MgMoN2 in P63/mmc was studied in DFT (PBEsol), where its V/N equals 10 Å^3/atom. Measurements on it find a volume of 9.68 Å³/atom (298 K, diffraction).

Within DFT (r2SCAN), BaFeCoP2 in I-4m2 is found to have a V/N of 18 Å^3/atom.

Within SOGGA11-X, trigonal InAl₅As₃P₃ in P3m1 is found to have a V/N of 23 Å^3/atom.

Within DFT (r2SCAN), WFeB2 in Pnma is found to have a V/N of 9 Å^3/atom.

Within DFT (r2SCAN), tetragonal SrZnIn₃ in I4mm is found to have a V/N of 26 Å^3/atom.

Within PET-OMat-S+D3(BJ) (machine-learned potential), triclinic C₁₄H₁₄N₄O₆ in P1̄ is found to have a V/N of 9 Å^3/atom. In the lab, C14H14N4O6 (P-1) shows a volume of 8.87 Å³/atom (100 K, diffraction).

Within SG4, tetragonal TaRu (uniaxial strain ε = -1.5% along [001]) is found to have a V/N of 15 Å^3/atom. When unstrained TaRu (P4/mmm) is measured, the volume is 15.96 Å³/atom (diffraction).

hexagonal PuGa₂ in P6/mmm was studied in SevenNet-l3i5 (machine-learned potential), where its V/N equals 21 Å^3/atom.